Calculated properties

Hf2SiGeO8 (Immm) by SevenNet-l3i5 (machine-learned potential) => shear modulus (Hill average) 115.6 GPa, Young's modulus (Hill average) 296.1 GPa, highest zone-centre vibration of the computed cell 780.3 cm⁻¹, energy of mixing from HfGeO4 and HfSiO4 in the Cmmm structure -0.890 meV/atom, Poisson's ratio (Hill average) 0.281, longitudinal speed of sound in a polycrystal 7.096 km/s
rock-salt ScN (Fm-3m) by PET-OMAD-S (machine-learned potential) => shear modulus (Hill average) 164.0 GPa, Young's modulus (Hill average) 383.8 GPa, elastic constant C11 408.9 GPa, elastic constant C12 86.37 GPa, elastic constant C44 165.8 GPa, Poisson's ratio (Hill average) 0.170
SiC3 (P-4m2) by LDA => shear modulus (Hill average) 272.4 GPa, Young's modulus (Hill average) 625.1 GPa, Poisson's ratio (Hill average) 0.147, longitudinal speed of sound in a polycrystal 13.98 km/s, transverse speed of sound in a polycrystal 8.991 km/s, elastic Debye temperature 1476 K
Cr2TaNbO8 (C222) by MACE-MPA-0 (machine-learned potential) => shear modulus (Hill average) 63.19 GPa, Young's modulus (Hill average) 169.0 GPa, highest zone-centre vibration of the computed cell 823.6 cm⁻¹, energy of mixing from CrNbO4 and CrTaO4 in the I-4m2 structure 0.262 meV/atom, Poisson's ratio (Hill average) 0.337, longitudinal speed of sound in a polycrystal 6.780 km/s; vs observed: Cr2TaNbO8 (alloy, P42/mnm): shear modulus 119 GPa (impulse excitation), Young's modulus 291 GPa (impulse excitation)
HfTiN (Pmn21) by MACE-MPA-0 (machine-learned potential) => shear modulus (Hill average) 95.80 GPa, Young's modulus (Hill average) 246.3 GPa, Poisson's ratio (Hill average) 0.285, longitudinal speed of sound in a polycrystal 5.781 km/s, transverse speed of sound in a polycrystal 3.168 km/s, elastic Debye temperature 437.0 K
K2Na3Cl5 (I4/mmm) by PET-OMAD-S (machine-learned potential) => shear modulus (Hill average) 11.67 GPa, Young's modulus (Hill average) 29.51 GPa, elastic constant C11 35.06 GPa, elastic constant C12 19.24 GPa, elastic constant C13 7.94 GPa, elastic constant C33 47.56 GPa
Ba4SiGe3O12 (P1) by MACE-MPA-0 (machine-learned potential) => shear modulus (Hill average) 24.90 GPa, Young's modulus (Hill average) 63.81 GPa, highest zone-centre vibration of the computed cell 950.4 cm⁻¹, energy of mixing from BaGeO3 and BaSiO3 in the P212121 structure 1.943 meV/atom, Poisson's ratio (Hill average) 0.281, longitudinal speed of sound in a polycrystal 4.186 km/s
Al3In5Ga2As4Sb6 (Pm) by PET-MAD-S 1.6 (machine-learned potential) => shear modulus (Hill average) 25.94 GPa, Young's modulus (Hill average) 66.53 GPa, highest zone-centre vibration of the computed cell 348.0 cm⁻¹, energy of mixing from In4GaAs2Sb3 and Al4GaAs2Sb3 in the Cm structure 6.701 meV/atom, Poisson's ratio (Hill average) 0.283, Vickers hardness (empirical estimate) 3.917 GPa
In2GaTe3 (Immm) by MACE-MPA-0 (machine-learned potential) => shear modulus (Hill average) 17.82 GPa, Young's modulus (Hill average) 46.51 GPa, Poisson's ratio (Hill average) 0.305, longitudinal speed of sound in a polycrystal 3.139 km/s, transverse speed of sound in a polycrystal 1.663 km/s, elastic Debye temperature 179.5 K
MgZnHf4N6I2 (I4/mmm) by PBEsol => shear modulus (Hill average) 61.59 GPa, Young's modulus (Hill average) 158.4 GPa, highest zone-centre vibration of the computed cell 674.6 cm⁻¹, energy of mixing from MgHf2N3I and ZnHf2N3I in the P4/mmm structure -0.751 meV/atom, Poisson's ratio (Hill average) 0.286, longitudinal speed of sound in a polycrystal 4.725 km/s
SiGe3C4 (Pm-3m) by MACE-MPA-0 (machine-learned potential) => shear modulus (Hill average) 116.8 GPa, Young's modulus (Hill average) 289.8 GPa
Cd2Sn2AsP3 (C2) by PET-OMAD-S (machine-learned potential) => shear modulus (Hill average) 29.00 GPa, Young's modulus (Hill average) 74.96 GPa, highest zone-centre vibration of the computed cell 331.2 cm⁻¹, energy of mixing from CdSnP2 and CdSnAs2 in the I-42d structure 1.670 meV/atom, Poisson's ratio (Hill average) 0.293, longitudinal speed of sound in a polycrystal 4.412 km/s